{"formula": "ZrNBr", "case": "2D slab, under an in-plane biaxial strain of -1%", "xc": "PBEsol", "calculated band gap [eV]": 1.64}
{"formula": "Ga4InN5", "sg": "R-3m", "case": "-0.5% biaxial strain in the (0001) plane", "xc": "HSEsol", "remark": "doubtful: the k-points may have missed a band edge, or a crossing of bands", "calculated band gap [eV]": 1.73, "measured": "In0.20Ga0.80N (alloy, P63mc): band gap = 2.4 eV (film, 298 K, n-type, corrected for Fermi energy using interpolated electron mass, resonant Raman scattering)"}
{"formula": "h-BN", "case": "(0001) biaxial strain, ε_∥ = +2.4%, ε_⊥ = 0", "xc": "non-SCC DFTB+LJ (tight binding)", "calculated band gap [eV]": 3.39, "measured": "unstrained BN (hexagonal, P63/mmc): band gap = 6.4 eV (approximate)"}
{"formula": "SrMoN2", "sg": "P4/nmm", "case": "pressure: 20 GPa", "xc": "TPSS", "calculated band gap [eV]": 0.00}
{"formula": "AgP2", "sg": "P2_1/c", "xc": "PBEsol", "calculated band gap [eV]": 0.56}
{"formula": "orthorhombic GeS", "sg": "Pnma", "case": "+2% biaxial strain in the (100) plane", "xc": "rSCAN", "calculated band gap [eV]": 1.59, "measured": "unstrained GeS (orthorhombic, Pnma): band gap = 1.8 eV"}
{"formula": "Cd7Si", "sg": "P4/mmm", "case": "+1% uniaxial strain parallel to [001]", "xc": "PBEsol", "calculated band gap [eV]": 0.00}
{"formula": "GeBi2SeTe3", "sg": "Imm2", "xc": "WC", "calculated band gap [eV]": 0.00}
{"formula": "Sr3HfTi2O9", "sg": "P4/mmm", "case": "-1% (001) biaxial strain", "xc": "PBE", "calculated band gap [eV]": 1.77}
{"formula": "SrAl2TiO6", "sg": "R32", "xc": "HSEsol", "calculated band gap [eV]": 3.02}
{"formula": "NaAsS2", "sg": "R-3m", "case": "pressure: 4.5 GPa", "xc": "PBE0@PBE", "calculated band gap [eV]": 2.45, "measured": "NaAsS2 (P21/c) at ambient pressure: band gap = 2.23 eV"}
{"formula": "TiS2", "sg": "P-3m1", "case": "-1.5% (0001) biaxial strain", "xc": "PBEsol", "calculated band gap [eV]": 0.00, "measured": "unstrained TiS2 (P-3m1): band gap = 0.2 eV (approximate, degenerate semiconductor)"}